Simulation summary

At the B3PW91 level, InAl3PSb3 (R3m) shows a theoretical minimum direct band gap of 1.338 eV.
According to revM06, GaAlAsSb (P3m1) has a theoretical minimum direct band gap of 2.129 eV.
According to N12-SX, Ni₄Ti₂ZrHfGe₄ (No. 6) (shear strain of +3.38% between the [010] and [001] directions) has a theoretical minimum direct band gap of 0.701 eV.
According to AM05, ScYSrTe₄ (No. 10) has a theoretical minimum direct band gap of 0.510 eV.
At the mBEEF level, Ruddlesden-Popper barium orthostannate (+1% [001] uniaxial strain) shows a theoretical minimum direct band gap of 3.624 eV.
According to DSH, ScGaAl2N4 (Pmm2) (+1.5% biaxial strain in the (001) plane) has a theoretical minimum direct band gap of 4.433 eV.
According to HSE06 hybrid DFT, AlBN₂ (No. 115) (pressure: 5 GPa) has a theoretical minimum direct band gap of 4.465 eV.
At the MGGAC level, PtSnS₄ (No. 74) shows a theoretical minimum direct band gap of 1.900 eV.
According to PBEsol+D3(BJ), ordered CdS₀.₇₅Te₀.₂₅ (No. 8) has a theoretical minimum direct band gap of 0.397 eV.
At the HSE06 hybrid DFT level, MgZnTe2 (I-42d) (+1% biaxial strain in the (110) plane, other dimensions held) shows a theoretical minimum direct band gap of 2.570 eV, a strain-induced change in total energy of 1.860 meV atom⁻¹ and an average in-plane normal stress (+ tensile, − compressive) of 0.932 GPa.
In the lab, BN (hexagonal (layered), P63/mmc) shows a smallest direct gap of 6.42 eV (film, 300 K, photocurrent excitation spectroscopy). At the HISS level, boron nitride (BN) (No. 42) shows a theoretical minimum direct band gap of 6.731 eV.
According to SCAN, magnesium orthotitanate (Mg₂TiO₄) (No. 12) has a theoretical minimum direct band gap of 3.123 eV.
Experiment gives Ga0.6In0.4Sb (alloy, F-43m) a band gap of 0.4 eV (polycrystal, 300 K, electrical and optical). At the mTASK level, In2Ga3Sb5 (Imm2) shows a theoretical minimum direct band gap of 0.348 eV.
At the r2SCAN meta-GGA level, PbCd₅S₄Se₂ (No. 156) shows a theoretical minimum direct band gap of 1.353 eV.
At the HSE06 hybrid DFT level, InTlK₂Cl₈ (No. 82) shows a theoretical minimum direct band gap of 3.975 eV.
According to optB86b-vdW, AlIn₂P₂N (No. 8) (remark: doubtful: the gap is so narrow that the bands may be crossed or inverted) has a theoretical minimum direct band gap of 0.116 eV.
According to r2SCAN+SOC, AlTaSeCl₄ (No. 5) has a theoretical minimum direct band gap of 1.049 eV.
In the lab, GaP0.6As0.4 (alloy, F-43m) shows a smallest direct gap of 2.16 eV (polycrystal, 1e+17 carriers per cm³, 300 K, electroreflectance). At the HSE06 hybrid DFT level, ordered GaP₀.₆As₀.₄ (No. 44) (lattice parameters set to Al₅P₃As₂ values) shows a theoretical minimum direct band gap of 2.104 eV.
When Rb2SnCl6 (Fm-3m) is measured, the optical gap is 4.42 eV (powder, diffuse reflectance). According to MS-B86bl, vacancy-ordered double perovskite rubidium hexachlorostannate has a theoretical minimum direct band gap of 3.260 eV.
At the DFT (PBEsol) level, AlGaInAs₃ (No. 156) shows a theoretical minimum direct band gap of 0.164 eV.
At the GLLB-SC level, PbSnTl₂Br₆ (No. 146) shows a theoretical minimum direct band gap of 3.404 eV.
At the B3LYP level, Al₃PAs₂ (No. 44) (biaxial ε_∥ = -1.5%, (001) plane) shows a theoretical minimum direct band gap of 2.927 eV.
According to r2SCAN+rVV10, aluminum vanadate (AlVO₄) (No. 63) has a theoretical minimum direct band gap of 3.539 eV.
According to RS-DDH, In₂MgGeN₄ (No. 121) (biaxial ε_∥ = -0.5%, (100) plane) has a theoretical minimum direct band gap of 2.099 eV.